1. iron orthovanadate(011) slab [Cmcm]: DFT (r2SCAN) ionization potential (IP) 7.59 eV
2. BaHo2NiO5 (barium holmium nickel oxide) [Immm], (013) face: r²SCAN+U (remark: 4f levels left out) ionization potential (IP) 4.43 eV
3. lead zirconate titanate 50/50(210) slab [Fm-3m]: DFT (r2SCAN) ionization potential (IP) 5.23 eV
4. Ca2BiF [P4/nmm], (001) surface: r²SCAN+rVV10 ionization potential (IP) 3.29 eV
5. Y2ZrO5 [C2/c], (11-2) surface: DFT (r2SCAN) ionization potential (IP) 5.99 eV
6. Sr2Ca3Bi4 intermetallic [P21/c], (010) face: r²SCAN+rVV10 ionization potential (IP) 2.95 eV
7. Ag2ZnSiO4(010) slab [Pc]: r²SCAN+rVV10 ionization potential (IP) 5.71 eV
8. Ca2TaMoO6 (calcium tantalum molybdenum oxide) [P21/m], (10-1) face: r²SCAN+U ionization potential (IP) 3.25 eV
9. zinc monoselenide(10-12) slab [P6222]: r²SCAN+rVV10 ionization potential (IP) 5.99 eV [experiment: ZnSe (F-43m): ionisation energy = 6.82 eV (vacuum-cleaved surface)]
10. MgHg3S4 (magnesium mercury sulfide) [P-43m], (100) face: DFT (r2SCAN) ionization potential (IP) 6.04 eV
11. potassium aluminium molybdate(0001) slab [P-3m1]: DFT (r2SCAN) ionization potential (IP) 6.75 eV
12. chalcopyrite CuInSe2 [I-42d], (110) surface: r²SCAN+rVV10 ionization potential (IP) 5.13 eV [experiment: CuInSe2 (I-42d): ionisation energy = 5.65 eV (single crystal, (011) face, photoelectron spectroscopy)]
13. Y6WO12 (yttrium tungsten oxide) [R-3], (0001) face: r²SCAN+rVV10 ionization potential (IP) 6.18 eV
14. Hf2ZrN4 (hafnium zirconium nitride) [Pnma], (201) face: DFT (r2SCAN) ionization potential (IP) 5.12 eV
15. lead scandium antimonate(10-1) slab [C2/c]: DFT (r2SCAN) ionization potential (IP) 5.51 eV
16. ZnAlPS(010) slab [Pmn21]: DFT (r2SCAN) ionization potential (IP) 5.68 eV
17. Ag3SbO4(110) slab [P4122]: DFT (r2SCAN) ionization potential (IP) 5.71 eV
18. BaCd2O3 [Imm2], (100) surface: DFT (r2SCAN) ionization potential (IP) 4.56 eV
19. Ca2BiO4 (calcium bismuth oxide) [Pbam], (130) face: r²SCAN+rVV10 ionization potential (IP) 4.71 eV
20. In2AlSb3 (indium aluminum antimonide) [I-4m2], (116) face: DFT (r2SCAN) ionization potential (IP) 4.87 eV
21. Rb4ZrTe4 (rubidium zirconium telluride) [P42/nmc], (110) face: DFT (r2SCAN) ionization potential (IP) 4.24 eV
22. Ca2ZrTiGe2O10(110) slab [P-1]: DFT (r2SCAN) ionization potential (IP) 6.84 eV
23. Rb2Zn5As4 (rubidium zinc arsenide) [Cmcm], (100) face: DFT (r2SCAN) ionization potential (IP) 2.67 eV
24. Ca3SnSe4 (calcium tin selenide) [R-3m], (0001) face: r²SCAN+rVV10 ionization potential (IP) 5.20 eV
25. K3AuS2 (potassium gold sulfide) [R-3c], (11-20) face: DFT (r2SCAN) ionization potential (IP) 3.03 eV
26. Mg2AsN3(100) slab [Cmc21]: DFT (r2SCAN) ionization potential (IP) 4.49 eV
27. gallium(III) iodate(10-10) slab [P63]: DFT (r2SCAN) ionization potential (IP) 7.84 eV
28. M-gadolinium orthoniobate(010) slab: DFT (r2SCAN) ionization potential (IP) 7.62 eV
29. Zn2Al2S5 (zinc aluminum sulfide) [C2], (001) face: DFT (r2SCAN) ionization potential (IP) 6.68 eV
30. LiErS2 (lithium erbium sulfide) [R-3m], (0001) face: DFT (r2SCAN) (remark: 4f levels left out) ionization potential (IP) 4.86 eV
31. SrLaInO4 (strontium lanthanum indium oxide) [Pca21], (100) face: DFT (r2SCAN) ionization potential (IP) 4.38 eV
32. Cs2Mg2W3O12 (cesium magnesium tungsten oxide) [P213], (100) face: DFT (r2SCAN) ionization potential (IP) 6.46 eV